First-principles data

At the DFT-r2SCAN level, RuCo2NiSi8 [Cm, monoclinic] (+6.75% shear, axes [001] and [010]) (remark: doubtful) shows a total energy per atom referenced to zero strain of 12.66 meV per atom.
At the MACE-MPA-0+D3(BJ) (machine-learned potential) level, Zr3GeO8 [C2/m, monoclinic] shows a volume of 12.2 Å³ per atom. In the lab, Zr3GeO8 (I-42m) shows a volume of 10.91 Å³/atom (diffraction).
At the DFT-PBE level, Ag4In2SnSb [Pmm2] (at 4.5 GPa) shows a cell length a of 4.561 Å, a b lattice parameter of 6.010 Å, a length of lattice vector c of 6.179 Å, a crystal density of 8.838 g/cm^3, a nearest-neighbor distance averaged over all atoms of 2.905 Å and a smallest first-neighbour distance of tin of 2.918 Å.
According to PBE0@PBE, bayerite H3AlO3 (-3% biaxial strain in (100), no Poisson relaxation) has a calculated Eg of 8.54 eV.
At the DFT-PBE level, a sheet of CuZnAsBr shows a D(E) averaged from about 0.2 eV below to about 0.2 eV above EF of 0.240 states/eV per atom.
According to DFT-PBEsol, A15 Nb3Ge [Pm-3n] has a formation energy from the elements of -0.33 eV atom⁻¹.
According to DFT (LDA), CaZnO2 [P3m1, trigonal] has a static dielectric constant of 9.3.
According to MACE-MPA-0 (machine-learned potential), Sn3SSe2 [P-3m1, trigonal] has a lowest optical-branch frequency at the BZ center (negative for an imaginary mode) of 24.01 cm^-1.
At the HSE06@PBE level, a nanosheet of GeTe (in-plane εxx = εyy = +3%) shows a calculated minimum direct band gap of 1.224 eV.
According to DFT-PBEsol, HfTaCSi [R3m, rhombohedral] has a crystal density of 11.49 g/cm^3, a nearest-neighbor distance averaged over all atoms of 2.330 Å, a cell length a of 3.163 Å, a length of lattice vector c of 19.99 Å and an average Ta-site bond length (3 nearest neighbors) of 2.180 Å.
At the DFT-PBE level, NiO [R-3m, rhombohedral] shows a max. atomic spin moment ms of 1.362 μ_B. Measurements on it find an ordered moment of 1.8 μB (NaCl type, rhombohedrally distorted, for Ni).
At the DFT-HSE06 level, a nanosheet of ordered GaSe0.5S0.5 shows a calculated Eg of 3.20 eV.
At the DFT-PBE level, VNBr [Cmmm, orthorhombic] (at the lattice parameters of TaNBr) shows a D(E) averaged from about 0.2 eV below to about 0.2 eV above EF of 0.472 states/eV per atom, a spin polarization ratio near the Fermi energy of 67.03 % and a max. atomic spin moment ms of 1.259 μ_B.
According to PBE+U, Sr2CoBi2O6 [Cmmm, orthorhombic] has a cell length a of 5.272 Å, a b lattice parameter of 25.18 Å and a length of lattice vector c of 5.225 Å.
At the DFT-PBE level, Sr2RuNbO6 [P4/mmm, tetragonal] ((110) biaxial strain, ε = +1.6%) shows a cell length a of 4.040 Å, a length of lattice vector c of 8.101 Å, a crystal density of 5.845 g/cm^3, a nearest-neighbor distance averaged over all atoms of 2.149 Å, a smallest first-neighbour distance of niobium of 1.980 Å and a distance from Nb to its farthest first-shell neighbor of 2.020 Å.
According to DFT-PBEsol, FeGe2 [Fmmm, orthorhombic] has a cell length a of 4.883 Å, a b lattice parameter of 8.232 Å, a length of lattice vector c of 8.247 Å, a crystal density of 8.059 g/cm^3, a nearest-neighbor distance averaged over all atoms of 2.491 Å and a smallest first-neighbour distance of iron of 2.441 Å. As measured, FeGe2 (tetragonal, I4/mcm) has a density of 7.7 g/cm³.
According to DFT-PBEsol, BaAu5 [P6/mmm, hexagonal] has a volume of 21.5 Å³ per atom. In the lab, BaAu5 (P6/mmm) shows a volume of 21.23 Å³/atom (diffraction).
At the LAK level, PbTi2GeO6 [P4mm, tetragonal] shows a calculated minimum direct band gap of 2.749 eV.
According to PBE+D3(BJ), ordered Al0.75In0.25P [P-43m, cubic] (remark: without LO-TO splitting) has a highest-frequency Γ mode without LO–TO splitting of 437 cm^-1.
At the DFT (LDA) level, delta-WN [P-6m2, hexagonal] shows a D(E) averaged from about 0.2 eV below to about 0.2 eV above EF of 0.477 states/eV per atom and a ⟨vF⟩ of 7.483 10⁵ m/s.
At the DFT-PBEsol level, elpasolite Cs2AgInCl6 (uniaxially strained by +2% along [111]) shows a total energy per atom referenced to zero strain of 0.970 meV per atom and a longitudinal stress in uniaxial tension (+) or compression (−) of 0.599 GPa.
At the rev-vdW-DF2 level, GeBi4Te7 [P-3m1, trigonal] (uniaxially strained by +3.6% along [11-20]) shows a calculated Eg of 0.25 eV. In the lab, unstrained GeBi4Te7 (P-3m1) shows a band gap of 0.22 eV (0 K).
According to PET-OMAD-S (machine-learned potential), ordered Ga0.25In0.75N [Pm, monoclinic] has a volume of 14.4 Å³ per atom.
At the DFT-PBEsol level, Cu3Au-type Pt3Cd shows a volume of 15.7 Å³ per atom.